| Crystal | Symmetry | Case | Theory | Remark | Result | observed |
|---|---|---|---|---|---|---|
| TiMo2RuN2(100) surface | Imm2 | 4.2 Å slab | GGA-PBEsol | - | surface energy 1.96 J/m² | - |
| Si4Sn3Ge | P-43m | Vac_Si[0] defect, 32-atom simulation cell | GGA-PBEsol | - | density of states within about 0.4 eV of the Fermi level 0.223 states/eV per atom | - |
| Sn4Se5S3 | Cm | neutral Se-on-Sn antisite (next to 3 S and 3 Se), 24-atom cell | r²SCAN | - | mean outward shift of the defect site's first shell of neighbours -0.018 Å; largest shift of a host atom 0.050 Å | - |
| B2 CoSi | - | - | GGA-PBEsol | - | lattice constant a 2.753 Å | - |
| zinc blende ZnS(110) surface | F-43m | 7.7 Å slab | GGA-PBE | - | calculated band gap 2.42 eV | bulk ZnS (sphalerite, F-43m): band gap 3.7 eV (0 K) |
| In4Sb3As | P3m1 | Al substituting for In (site 4 of 4), 1 in 16 | GGA-PBEsol | - | lattice constant a 4.510 Å; lattice constant c 14.83 Å; mean distance from the doped site to its 4 nearest neighbours 2.638 Å; change in volume per atom -1.100 % | - |
| TaNbAsP | Imm2 | - | PET-OMat-S (machine-learned potential) | - | lowest optical phonon at the zone centre (negative if imaginary) 151.4 cm⁻¹ | - |
| layered hexagonal AlN | P63/mmc | - | GGA-PBE | - | lattice constant a 3.322 Å; lattice constant c 4.192 Å; density 3.398 g/cm³; mean distance to the nearest neighbour 1.918 Å; shortest distance between two atoms 1.918 Å | AlN (P63mc): density 3.3 g/cm³ (ceramic, 99% purity) |
| Zn3SSe2 | P3m1 | Se_S[0] defect, 24-atom cell, chemical potentials of the pure elements | PET-OMat-S+D3(BJ) (machine-learned potential) | - | formation energy 0.38 eV | - |
| HfZrS4 | C2/m | two-dimensional crystal, 1-layer slab | PBE+D3(BJ) | - | mean distance to the nearest neighbour 2.546 Å; height between the outermost atoms 2.932 Å; lattice constant a 3.632 Å; lattice constant b 12.56 Å | - |
| CaBe2Ge2 | P4/nmm | neutral Be-on-Ge antisite (4-fold site), 30-atom cell, from the pure elements | revTPSS | doubtful: it includes the strain energy of another functional's geometry | formation energy 0.93 eV | - |
| NbFeSb | F-43m | neutral Fe vacancy, 24-atom cell | GGA-PBE | doubtful: the moment doesn't fit the electron count, so bands are partly filled on this k-mesh | net spin moment of the cell 1.778 μB; largest spin moment on one atom 0.162 μB | - |
| HfZr4C2N3 | Cm | Vac_N[0] defect (site 3 of 3), 30-atom simulation cell | GGA-PBE | - | density of states within about 0.4 eV of the Fermi level 0.259 states/eV per atom | - |
| PtPdTe2Se2 | Pm | Te_Pd[0] defect, 24-atom simulation cell | GGA-PBE | - | mean outward shift of the defect site's first shell of neighbours 0.241 Å; largest shift of a host atom 0.299 Å | - |
| Na4MgInPb2 | P-6m2 | - | GGA-PBE | - | density of states within about 0.4 eV of the Fermi level 0.343 states/eV per atom | - |
| AlTaN2O | Cc | Ti_Ta defect, 1-in-6 replacement | GGA-PBE | - | lattice constant a 9.934 Å; lattice constant b 6.097 Å; lattice constant c 5.450 Å; mean distance from the doped site to its 4 nearest neighbours 1.900 Å; change in volume per atom -0.415 % | - |
| Pd2Si | P31m | - | PBE+rVV10L | - | density of states within about 0.4 eV of the Fermi level 0.222 states/eV per atom | - |
| WCrGe2Si2(010) surface | Amm2 | 6.9 Å slab | GGA-PBE | doubtful | density of states within about 0.2 eV of the Fermi level 0.859 states/eV per atom | - |
| zinc-blende GeC | F-43m | - | GFN1-xTB (tight binding) | - | volume 12.4 Å³ per atom | - |
| ThGeSe | I4/mmm | - | r²SCAN | - | lattice constant a 4.063 Å; lattice constant c 17.62 Å | - |
| zinc-blende InP | F-43m | (110) surface, 6.2 Å film | PW91 | - | electron affinity 4.62 eV | electron affinity 4.38 eV (single crystal, (110) face, photoelectric threshold minus gap) |
| RbFeS2(001) surface | C2/c | 9.5 Å slab | GGA-PBEsol | - | electron affinity 4.39 eV | - |
| Pt2CuAl | P4/mmm | Ag_Pt defect, 1-in-16 replacement | LDA | - | lattice constant a 3.924 Å; lattice constant c 3.489 Å; mean distance from the doped site to its 12 nearest neighbours 2.694 Å; change in volume per atom 0.401 % | - |
| Nb2CN | P3m1 | (11-20) surface, 6.6 Å film | GGA-PBE | - | mean distance to the nearest neighbour 1.990 Å; distance between the film's outermost nuclei 4.994 Å; shortest distance between two atoms 1.949 Å | - |
| Ni3Fe | I4/mmm | - | r²SCAN | - | density of states within about 0.2 eV of the Fermi level 0.849 states/eV per atom; mean Fermi velocity 2.813 10⁵ m/s; spin polarisation near the Fermi level -67.75 %; largest spin moment on one atom 3.082 μB | Ni3Fe (Pm-3m): ordered moment 2.75 μB (for Fe, neutron diffraction) |
| Sb2Se3 | Pnma | - | SevenNet-0+D3(BJ) (machine-learned potential) | - | volume 26.1 Å³ per atom | volume 26.92 Å³/atom (diffraction) |
| sylvanite (AuAgTe4) | - | - | GGA-PBEsol | - | lattice constant a 8.827 Å; lattice constant b 4.308 Å; lattice constant c 10.13 Å | b = 4.478 Å (X-ray structure refinement, on the paper's own axes) |
| C3Si | R3m | - | GGA-PBE | - | formation energy 0.42 eV per atom | - |
| MgZnSe2 | P-4m2 | Ga substituting for Mg, 1 in 8 | GGA-PBE | - | substitution energy 2.29 eV | - |
| Ga4AlAs5(100) surface | I-4 | 4.5 Å slab | GGA-PBEsol | - | mean distance to the nearest neighbour 2.472 Å; distance between the film's outermost nuclei 3.890 Å; shortest distance between two atoms 2.426 Å | - |
| BiSbSeTe2 | Pm | two-dimensional crystal, 2-layer stack | HSE06@PBE | - | calculated band gap 0.63 eV | - |
| HfPtS4 | C2/m | sheet, 2 layers | r²SCAN+D3(BJ) | - | ionization energy 6.44 eV | - |